Formula, Theory, Mean atomic volume [Å3/atom], experimental value
β-diuranium trinitride, SevenNet-l3i5 (machine-learned potential), 14, volume = 13.82 Å³/atom (diffraction)